Calculated properties

Calculations on Ta5Ge3 (space group I4/mcm) with GGA-PBE yield a lattice parameter a of 6.665 angstrom, a lattice parameter c of 12.10 angstrom, a density ρ of 13.87 g cm⁻³, an average nearest-neighbor distance of 2.649 angstrom, a distance from germanium to the closest atom in its first coordination shell of 2.575 angstrom and a maximum distance from Ge to its first-shell neighbors of 3.025 angstrom. As measured, it has a = 6.6, c = 12.01 Å (α, tetragonal).
Calculations on KBr (space group Pm-3m) with r²SCAN (remark: without LO-TO splitting) yield a top zone-centre optical mode of 93 cm-1. As measured, KBr (Fm-3m) has a highest zone-centre phonon of 115 cm⁻¹ (film, far-infrared transmission).
Calculations on MgCdZn2O4 (space group Amm2) (+1.6% strain applied along the [010] axis) with PET-OMat-S (machine-learned potential) (remark: without LO-TO splitting) yield a top zone-centre optical mode of 557 cm-1.
Calculations on In2PAs (space group P-4m2) (+2.25% uniaxial strain along [001], other dimensions held) with GGA-PBEsol yield a ΔE vs. the undeformed cell of 3.262 meV per atom and a tension-positive uniaxial stress of 1.775 GPa.
Calculations on C3Si5 (space group P3m1) with GGA-PBEsol yield an average volume per atom of 12.4 A^3/atom.
Calculations on SnHfGe2 (space group R3m) with WC yield a mean Fermi speed of 2.740 10⁵ m/s.
With SevenNet-l3i5 (machine-learned potential), we obtain for Cr6RuPdN2 (space group P4/mmm) a C44 of 43.93 GPa.
With GGA-PBEsol, we obtain for rock-salt BaSe (space group Fm-3m) (at 0.5 GPa) a hole effective mass mh* harmonically averaged over directions of 0.457 m₀ and a melting point of 2183 K. In the lab, BaSe (Fm-3m) at ambient pressure shows a melting point of 2053 K.
With revPBE, we obtain for ZrV3N4 (space group Cmmm) (remark: not the ground state; doubtful: it includes the strain energy of another functional's geometry) a formation enthalpy of -1.19 eV per atom.
Calculations on Co3N4 (space group Fd-3m) (on the lattice of Co3O4) with GGA-PBEsol (remark: doubtful) yield an average nearest-neighbor distance of 1.855 angstrom and an average nearest-neighbor distance at the 4-coordinate N site of 1.913 angstrom.
Calculations on Zn2SO4 (space group P2/c) (biaxially strained by +1.5% in the (001) plane, cell otherwise fixed) with PBE+D3(BJ) yield an average nearest-neighbor distance of 1.669 angstrom, a distance from oxygen to the closest atom in its first coordination shell of 1.478 angstrom and a maximum distance from O to its first-shell neighbors of 1.512 angstrom.
Calculations on Mn3FeCo12 (space group P4/mmm) with DFT-LDA yield an average volume per atom of 9.8 A^3/atom.
With r²SCAN+D3(BJ), we obtain for WMo3S6Se2 (space group Cm) a formation enthalpy of -0.96 eV per atom.
With GGA-PBE, we obtain for gamma-TiCu (space group P4/nmm) a formation enthalpy of -0.15 eV per atom. When TiCu (P4/nmm) is measured, the formation enthalpy is -0.115 eV/atom (powder, calorimetry).
With GGA-PBE, we obtain for Cu6InBi (space group Pmm2) (+3.6% biaxial strain in the (001) plane) a mean density of states in a window of roughly ±0.2 eV centred on EF of 0.299 states/eV per atom, a ΔE vs. the undeformed cell of 11.72 meV per atom and an average of the two in-plane principal stresses (tension taken as positive) of 3.243 GPa.
With PBEsol+D3(BJ), we obtain for Rb2Ca2AsSb (space group P4mm) (+1% biaxial strain in the (001) plane) a computed direct gap Eg,dir of 1.663 eV.